Calculated properties

Crystal & Symmetry & Case & Theory & Remark & Result & observed \\
\hline
antimony sulfobromide & No. 62 & (100) plane strained biaxially by +2.4%, remaining dimensions unchanged & DFT-LDA & - & hole mass (harmonic mean over directions) 0.649 m_e; energy relative to the unstrained cell 7.090 meV/atom; mean in-plane stress, positive in tension 1.733 GPa & - \\
AlB$_{2}$N$_{2}$P & No. 156 & - & r2SCAN meta-GGA & doubtful & hole mass (harmonic mean over directions) 0.364 m_e & - \\
GeSnO$_{4}$ & No. 65 & - & GGA-PBEsol & doubtful & mean electronic relative permittivity 4.647 & - \\
In$_{2}$PAs & No. 8 & - & GGA-PBE & - & formation energy -0.2 eV per atom & - \\
w-BN & P63mc & -1% biaxial strain in the (10-10) plane & GGA-PBEsol & - & lowest optical phonon at the zone centre (negative if imaginary) 468.4 cm⁻¹ & - \\
SrAlGeH & No. 156 & - & PET-MAD-S 1.6 (machine-learned potential) & without LO-TO splitting & highest zone-center phonon 1277 cm⁻¹ & highest zone-centre phonon = 1220 cm⁻¹ (powder, FT-IR absorption in a KBr pellet) \\
Ga$_{5}$Al$_{2}$SbAs$_{6}$ & No. 160 & - & GGA-PBEsol & - & volume 24 Å³ per atom & - \\
FeCoPtNi & No. 25 & uniaxial strain ∥ [010]: -1.6% & GGA-PBEsol & - & volume 12 Å³ per atom & - \\
SnGe2Se3 & P-3m1 & - & GGA-PBE & - & lattice constant a 4.094 Å; lattice constant c 10.06 Å; density 5.694 g/cm³; mean distance to the nearest neighbour 2.876 Å; shortest distance from Sn to its first shell of neighbours 2.996 Å; longest distance from Sn to its first shell of neighbours 2.996 Å & - \\
beta-silicon nitride & No. 176 & -1.6% biaxial strain parallel to (0001) & GGA-PBEsol & - & strain normal to the (0001) plane 0.749 % & - \\
AgNbO3 & Cmcm & +0.5% uniaxial strain along [001] & PET-OMAD-S (machine-learned potential) & - & energy relative to the unstrained cell 0.255 meV/atom; uniaxial stress, positive in tension 1.378 GPa & - \\
HfZrO4 & Pban & - & GGA-PBE & - & energy relative to the P4/nbm structure -13.38 meV/atom & - \\